Nb2As3 (C2/m) was studied in DFT-r2SCAN, where its calculated band gap Eg equals 0.00 eV.
Within DFT-r2SCAN, MnNiAs (Pnma) is found to have a calculated band gap Eg of 0.00 eV.
Sr3CdO4 (Pm-3m) was studied in DFT-HSE06, where its calculated band gap Eg equals 1.85 eV.
CsSmGeSe4 (P212121) was studied in r2SCAN+rVV10 (remark: 4f levels left out), where its calculated band gap Eg equals 2.05 eV. Experimentally, CsSmGeSe4 (P212121) has a band gap of 2.2 eV (orthorhombic).
Within DFT-HSE06, CaLaMnSbO6 (Pc) is found to have a calculated band gap Eg of 3.17 eV.
Within DFT-HSE06, Cd2ScSbO6 (R3) is found to have a calculated band gap Eg of 3.64 eV.
LuInO3 (P63cm) was studied in G0W0 with spin-orbit coupling, where its calculated band gap Eg equals 3.68 eV.
Within r2SCAN+rVV10, K2DyCl5 (Pnma) (remark: 4f levels left out) is found to have a calculated band gap Eg of 5.49 eV.
BiSbTe3 (Pnma) was studied in HSE06+D3, where its calculated band gap Eg equals 0.64 eV.
Gd2S3-type Sc2O3 was studied in DD-RSH-CAM, where its calculated band gap Eg equals 4.47 eV. In experiments on Sc2O3 (Ia-3), the band gap is 6.0 eV (approximate).
Within DFT-HSE06, InAsSe (Pnma) is found to have a calculated band gap Eg of 1.25 eV.
GeSi3O8 (P3221) was studied in DFT-HSE06, where its calculated band gap Eg equals 6.97 eV.
MoOs3 (Pm-3m) was studied in DFT-r2SCAN, where its calculated band gap Eg equals 0.00 eV.
Sr3Ga4O9 (P-1) was studied in DFT-HSE06, where its calculated band gap Eg equals 4.64 eV.
Within DFT-HSE06, scheelite-type SrMoO4 is found to have a calculated band gap Eg of 5.24 eV.
Within HSE06+D3, Bi4Te5S (Cm) (remark: without spin-orbit coupling) is found to have a calculated band gap Eg of 0.63 eV.
SrIn2O4 (Pnma) was studied in DFT-HSE06, where its calculated band gap Eg equals 3.46 eV. As measured, it has a band gap of 3.6 eV (tunnel structure).
Sr3Ga3NbSi2O14 (P321) was studied in DFT-HSE06, where its calculated band gap Eg equals 5.41 eV.
Within DFT-HSE06, Sr7GeN6 (Pbcn) is found to have a calculated band gap Eg of 2.15 eV.
Within DFT-HSE06, K3Nb(O2)4 (I-42m) is found to have a calculated band gap Eg of 4.63 eV.
Within DFT-HSE06, HgP2 (P63/mmc) is found to have a calculated band gap Eg of 0.41 eV.
Mg3HgTe4 (P-43m) was studied in DFT-HSE06, where its calculated band gap Eg equals 1.99 eV.
Within DFT-HSE06, As2O5 (P212121) is found to have a calculated band gap Eg of 3.94 eV.
Within DD-r2SCANH with spin-orbit coupling, Ga2Te3 (Cc) is found to have a calculated band gap Eg of 1.27 eV. Experimentally, Ga2Te3 (sphalerite, F-43m) has a band gap of 1.35 eV (298 K).
PbSe2 (R-3m) was studied in DFT-HSE06, where its calculated band gap Eg equals 0.00 eV.
Zn3Al2Te6 (R3) was studied in DD-r2SCANH with spin-orbit coupling, where its calculated band gap Eg equals 2.58 eV.
V3MoO6 (R3) was studied in DFT-HSE06, where its calculated band gap Eg equals 1.75 eV.
rucklidgeite (PbBi2Te4) was studied in DFT-HSE06, where its calculated band gap Eg equals 0.78 eV. As measured, it has a band gap of 0.23 eV (an indirect gap, at 17 K, by angle-resolved photoemission, on a single crystal).
Within DFT-HSE06, Sc3SbO7 (Cmcm) is found to have a calculated band gap Eg of 5.23 eV.
Ag3Te2S (Cmcm) was studied in r2SCAN+rVV10, where its calculated band gap Eg equals 0.00 eV.
Ba2GeP2 (P21/c) was studied in DFT-r2SCAN, where its calculated band gap Eg equals 0.69 eV.
Pb3V2O8 (R-3m) was studied in DFT-HSE06, where its calculated band gap Eg equals 4.35 eV.